ScVSi2 in Pmn21 / DFT-PBE / mean atomic volume 15 Å³ per atom
In2Ga4AsPSb4 in P3m1, 2 + 2 superlattice / PET-MAD-S 1.6 (machine-learned potential) / mean atomic volume 28 Å³ per atom
SiGeO4 in Pmma, 2 + 2 superlattice / MACE-MPA-0 (machine-learned potential) / mean atomic volume 19 Å³ per atom
TaSnSe4 in P2/m / PBE+D3(BJ) / mean atomic volume 24 Å³ per atom
PbCdSeTe in R3m / DFT-r2SCAN / mean atomic volume 29 Å³ per atom
marcasite iron(II) disulfide / DFT-PBE / mean atomic volume 14 Å³ per atom [lab value: volume = 13.61 Å³/atom (diffraction)]
Ga4PAsBiSb in Cm, 2 + 2 superlattice / PET-OMat-S (machine-learned potential) / mean atomic volume 27 Å³ per atom
HfZrO4 in I-4m2, 1 + 1 superlattice / PET-OMat-S (machine-learned potential) / mean atomic volume 14 Å³ per atom